beta-ErH2 in Fm-3m, -1% biaxial strain in the (110) plane
functional: PBEsol+SOC
density of states within about 0.2 eV of the Fermi energy: 1.843 states/eV per atom
max. atomic spin moment ms: 2.394 μ_B
magnitude of the largest atomic orbital magnetic moment: 3.388 μ_B
lab value: unstrained ErH2 (Fm-3m): ordered moment 2.75 μB (powder, for Er, 166Er Mössbauer hyperfine field)

ZnHfN2 in #166
functional: DFT (LDA)
calculated E_gap: 1.50 eV

SrSn4Se5 in #71, -3% [010] uniaxial strain
functional: DFT-PBEsol
wavenumber of the lowest-lying optical phonon at the Brillouin zone centre (negative if imaginary): 39.32 cm^-1

WMoRuNi in Pmm2
functional: MACE-MPA-0 (machine-learned potential)
bulk modulus B: 267 GPa

ordered In0.125Ga0.375Al0.5N in #156
functional: DFT-HSE06
calculated Eg^dir: 2.539 eV

YZr2Rh2Pt in #139
functional: PET-MAD-S 1.6 (machine-learned potential)
V/N: 19.0 Å³/atom

ScAl4N5 in I-4m2
functional: DFT-PBEsol
static dielectric constant ε0: 9.6
lab value: Sc0.20Al0.80N (alloy, wurtzite, P63mc): static permittivity 15 (film, along c, 300 K, capacitance-voltage)

Sr3Y2Ag2O5Se2 in #139
functional: DFT-PBEsol
remark: without LO-TO splitting
highest phonon wavenumber at q = 0 (without LO–TO splitting): 671 cm^-1

ordered In0.5Ga0.5O in #166
functional: DFT-r2SCAN
density of states within about 0.4 eV of the Fermi energy: 0.040 states/eV per atom
highest Γ-point phonon frequency of the simulation cell: 639.2 cm^-1

Ga2SnS in #122
functional: r2SCAN+SOC
V/N: 25.0 Å³/atom

half-Heusler TiPdSn in #216
functional: DFT-HSE06
V/N: 19.3 Å³/atom

CrZrWN3 in #156
functional: DFT-PBEsol
remark: without LO-TO splitting
highest phonon wavenumber at q = 0 (without LO–TO splitting): 647 cm^-1